Simulation summary

Formula  Symmetry  Case  Method  Computed band gap [eV]  experimental value
trigonal Ge5Si7  P3m1  -  PBE  0.24  -
monoclinic Rb4Si2GeCS2  Cm  +1.6% uniaxial strain along [100]  HSE06@PBE  1.61  -
beta-PbF2  -  -1.2% biaxial strain in the (001) plane  HSE06@PBE  5.65  unstrained PbF2 (Fm-3m): band gap 5.84 eV (298 K, reflectance)
monoclinic PbCdCl4  P2/m  -  PBE0  5.01  -
rhombohedral Li2BiNbO6  R3  +1.5% uniaxial strain along [0001]  HSE06@PBE  3.01  -
trigonal Mg8S7Se  P3m1  +0.5% uniaxial strain along [0001]  HSE06@PBE  3.69  -
NbAsO5  P4/nmm  on the lattice of NbPO5  HSE06@PBE  5.49  -
monoclinic GeSiO4  C2  +4.5% uniaxial strain along [001]  HSE06@PBE  6.45  -
Sn2GeSe3  P-3m1  -  PBEsol  0.00  -
rhombohedral Nb4Se3  R-3m  on the lattice of Bi4Se3  r2SCAN  0.00  -
orthorhombic CdZnS2  Ima2  -1.5% biaxial strain in the (100) plane  PBE+D3  1.41  -
Mg4SSe3  P3m1  -  r2SCAN  3.46  -